DFT results

AlGa2N3 [P3m1], (0001) plane strained biaxially by -1.5%, remaining dimensions unchanged / GLLB-SC / calculated smallest direct gap: 4.042 eV; vs measured: AlGa2N3 (alloy, P63mc): band gap 4.09 eV (film, photoluminescence peak)
LaB6 [Pm-3m] / PBEsol / density: 4.803 g/cm³ / mean distance to the nearest neighbour: 1.847 Å / lattice constant a: 4.130 Å / mean distance from the La site to its 24 nearest neighbours: 3.034 Å; vs measured: density 4.76 g/cm³ (cubic, 298 K), a = 4.157 Å (diffraction)
CuAgLi4As2 [R3m] / PBE / formation energy: -0.47 eV per atom
Ni5Pt4Fe3 [Amm2] / PBEsol / magnetic moment: 1.16 μB per atom
fcc Sn / r2SCAN / density of states within about 0.2 eV of the Fermi level: 0.497 states/eV per atom / mean Fermi velocity: 16.05 10⁵ m/s
PtZrS4 [P2/c], at 2 gigapascals / r2SCAN+D3(BJ)-ATM / hole mass (harmonic mean over directions): 0.621 m_e
L11 CuNi, -1.5% uniaxial strain parallel to [0001] / PBEsol / mean Fermi velocity: 3.457 10⁵ m/s / largest spin moment on one atom: 0.045 μB / energy relative to the unstrained cell: 2.413 meV/atom / uniaxial stress, positive in tension: -4.652 GPa
FeCoB2 [I-4m2], +1% uniaxial strain along [100] / PBEsol / lattice constant c: 14.54 Å / density: 7.319 g/cm³ / mean distance to the nearest neighbour: 1.942 Å / shortest distance from B to its first shell of neighbours: 1.792 Å / longest distance from B to its first shell of neighbours: 1.804 Å / mean transverse strain: -0.307 %
B2 AlCo [Pm-3m], +4.5% uniaxial strain parallel to [111] / PBE (remark: without LO-TO splitting) / highest zone-center phonon: 342 cm⁻¹
VTa5C6 [P-3m1], uniaxially strained by +3% along [11-20], zero transverse strain / vdW-DF-cx / density of states within about 0.4 eV of the Fermi level: 0.381 states/eV per atom
t-Te, under biaxial strain of -0.8% in the (0001) plane / rev-vdW-DF2 / calculated band gap: 0.00 eV; vs measured: unstrained Te (P3121): band gap 0.33 eV (0 K)
V2MoReSeS7, sheet / PBEsol (remark: doubtful) / electron affinity: 5.29 eV